TiZrPbSrO6 (F-43m) | PBE (remark: doubtful) | hole mass (harmonic mean over directions) 1.484 m_e
GeCSi6 (Cm) | PBEsol | volume 18 Å³ per atom
SbTaCl8 (Cmmm) | PBE+D3(BJ) | lattice constant a 7.276 Å | lattice constant b 9.964 Å | lattice constant c 7.474 Å | density 3.593 g/cm³ | mean distance to the nearest neighbour 2.389 Å | shortest distance from Ta to its first shell of neighbours 2.307 Å
Al4IrPd (P4/mmm) | PBE | formation energy -0.5 eV per atom
Hf2BO (R-3m) | PBEsol | density of states within about 0.2 eV of the Fermi level 0.305 states/eV per atom | mean Fermi velocity 6.531 10⁵ m/s
GaSb3SeTe5, sheet | PET-OMAD-S (machine-learned potential) (remark: without LO-TO splitting) | highest zone-center phonon 183 cm⁻¹
Zn2HgCdS4 (P3m1) | MACE-MPA-0 (machine-learned potential) | bulk modulus 57 GPa
CuVOSe (Pmm2) | PBE+U | density of states within about 0.2 eV of the Fermi level 0.040 states/eV per atom | spin polarisation near the Fermi level 92.97 % | largest spin moment on one atom 1.918 μB
HgCd2S3 (Imm2), -1.5% biaxial strain in the (001) plane | PBEsol | lowest optical phonon at the zone centre (negative if imaginary) 30.64 cm⁻¹
Nb2AlScO8 (C222), +1.2% biaxial strain in the (010) plane | PET-OMat-S (machine-learned potential) | volume 13 Å³ per atom
Ba2InSbSe5 (Cmc21) | SevenNet-0+D3(BJ) (machine-learned potential) | volume 30 Å³ per atom; vs measured: volume 29.56 Å³/atom (153 K, diffraction)
ZrHfCa2O6 (Fm-3m), at 3 GPa | MACE-MPA-0 (machine-learned potential) | volume 14 Å³ per atom
VHfN2 (Imm2) | r2SCAN (remark: doubtful: it includes the strain energy of another functional's geometry) | formation energy -1.4 eV per atom
Co2RhRu (P3m1), -0.75% biaxial strain in the (0001) plane | PBE | magnetic moment 0.8 μB per atom
iron monoaluminide (Pm-3m), +2% biaxial strain in the (110) plane, other dimensions held | PBEsol | density of states within about 0.2 eV of the Fermi level 1.118 states/eV per atom | mean Fermi velocity 3.015 10⁵ m/s | spin polarisation near the Fermi level -75.98 % | largest spin moment on one atom 0.758 μB | energy relative to the unstrained cell 12.76 meV/atom; vs measured: unstrained FeAl (Pm-3m): ordered moment 0 μB (for Fe)
AlInO3 (Cm) | mBJ | electron effective mass 0.37 electron masses
Fe2SrB2O7 (R32) | PBE+U | largest spin moment on one atom 4.200 μB
Cd2HgTe3 (I-4m2), -0.8% biaxial strain in the (001) plane | Stillinger-Weber (force field) | lowest optical phonon at the zone centre (negative if imaginary) 51.85 cm⁻¹
V3Lu2Ge4 (P21/c) | PBE | magnetic moment 0.0 μB per atom
ZrMoN2 (P-6m2) | r2SCAN | formation energy -1.1 eV per atom
Ga2PSb (P-4m2) | PBEsol | density 5.044 g/cm³ | mean distance to the nearest neighbour 2.458 Å | lattice constant a 4.080 Å | lattice constant c 5.780 Å | mean distance from the Ga site to its 4 nearest neighbours 2.503 Å
SnSSe (Cc), -0.8% uniaxial strain along [010] | MACE-MPA-0 (machine-learned potential) | energy relative to the unstrained cell 0.064 meV/atom | uniaxial stress, positive in tension -0.084 GPa
ilmenite-type lithium metaarsenate (R-3) | PBEsol+D3(BJ) | calculated band gap 3.6 eV
ordered HgTe0.5S0.5 (R-3m) | LAK | calculated band gap 0.0 eV
ordered Hf0.25Ti0.75Si (Pmmm) | PBE | longest distance from Ti to its first shell of neighbours 2.949 Å
zinc-blende hafnium(IV) carbide, +3% uniaxial strain along [001] | HSE06@PBE | calculated smallest direct gap 0.858 eV
HfGeSi2O8 (I-4m2), +0.8% biaxial strain in the (001) plane | PBE0@PBE | calculated band gap 3.6 eV
ordered Sn0.1Si0.4Ge0.5 (I-4m2) | PET-OMAD-S (machine-learned potential) | bulk modulus 69 GPa
ordered NiS0.5Se0.5 (P-6m2), at 3 GPa | PBEsol (remark: without LO-TO splitting) | highest zone-center phonon 255 cm⁻¹
V2CoMg2O8 (Cmce) | PBE+U | volume 11 Å³ per atom
AlBN2 (Amm2), at 0.5 GPa | rVV10 | electron effective mass 0.45 electron masses
rock-salt argentous fluoride, +1% biaxial strain in the (110) plane | LDA (remark: doubtful) | density of states within about 0.2 eV of the Fermi level 0.262 states/eV per atom